Task: estimate the DFT-PBEsol result for Hg substituting for In (Hg_In) (site 2 of 3) in In3Al2P4As [Cm] (1 in 9).
Answer: substitution energy 1.31 eV

As measured, Ni (Fm-3m) has a mean surface energy of 2.28 J/m².
Q: What does DFT-PBE give for the hexagonal close-packed nickel (0001) surface (18.4 Å film)?
A: The surface energy γ is 1.84 J/m².

Task: estimate the DFT (LDA) result for the (100) surface of SrCu2O3 [Cmmm] (7.8 Å film).
Answer: theoretical energy band gap 0.00 eV

Q: What does MACE-MPA-0 (machine-learned potential) give for MnNi3Al4 [P4/mmm]?
A: The C44 is 117.4 GPa and the νH is 0.300.

Q: What does DFT-PBEsol give for I substituting for Te (I_Te) (site 2 of 4) in ordered CdS0.2Te0.8 [Cm] (1 in 12)?
A: The a-axis length is 7.831 angstrom, the unit-cell parameter b is 4.520 angstrom, the lattice constant c is 18.70 angstrom, the average nearest-neighbor distance at the 4-coordinate dopant site is 3.022 angstrom and the relative change in volume per atom is 1.765 %.

Task: estimate the r²SCAN+rVV10 result for a nanosheet of ordered InTe0.5Se0.5 [Cm] (2 layers).
Answer: theoretical energy band gap 1.31 eV

Q: What does DFT-PBE give for Mo substituting for Re (Mo_Re) in BaSrLiReO6 [F-43m] (1 in 4) (remark: doubtful)?
A: The substitution energy is 0.15 eV.

Task: estimate the DFT-PBEsol result for CoNiGeSi [P21/m].
Answer: a-axis length 5.242 angstrom, unit-cell parameter b 3.205 angstrom, lattice constant c 5.835 angstrom, mass density 7.398 g cm⁻³, ⟨dNN⟩ 2.280 angstrom and angle β between the conventional lattice vectors a and c 90.22 degrees

Q: What does B3LYP give for a nanosheet of ZnSn3O4 [I4mm] (3 layers) (remark: doubtful)?
A: The E_vac − E_CBM is 3.19 eV.

Measurements on InP (F-43m) find an ionisation energy of 5.7 eV (sum of gap and electron affinity).
Q: What does HSE06@PBE give for the (11-20) surface of wurtzite InP [P63mc] (4.2 Å film)?
A: The ionization potential is 6.02 eV.

Task: estimate the PET-OMat-S+D3(BJ) (machine-learned potential) result for a nanosheet of In2GaAlSe6 [Cm] (1 layer).
Answer: cleavage energy Ecl 0.27 J/m²

Task: estimate the DFT-PBEsol result for the GaAl2 (100) surface [C2/m] (21.1 Å film) (remark: doubtful).
Answer: D(E) averaged from about 0.2 eV below to about 0.2 eV above EF 0.385 states/eV per atom

Q: What does DFT (r2SCAN) give for a neutral Al vacancy (next to 1 N) in Ga4Al2As5N [Pm] (24-atom cell)?
A: The greatest distance moved by any host atom is 0.733 angstrom.

When C (graphene monolayer, P63/mmc) is measured, the work function is 4.4 eV (monolayer, UPS).
Task: estimate the DFT (r2SCAN) result for a nanosheet of carbon (C) [R-3m] (3 layers).
Answer: E_vac − EF 4.35 eV

Q: What does DFT (LDA) give for the Ta2NbC3 (010) surface [Immm] (6.7 Å film)?
A: The D(E) averaged from about 0.2 eV below to about 0.2 eV above EF is 0.397 states/eV per atom.

Task: estimate the DFT-PBE result for a neutral N-on-P antisite defect (N_P) in B2NP [P3m1] (36-atom cell, from the pure elements) (remark: doubtful: it includes the strain energy of another functional's geometry).
Answer: formation energy E_f -1.85 eV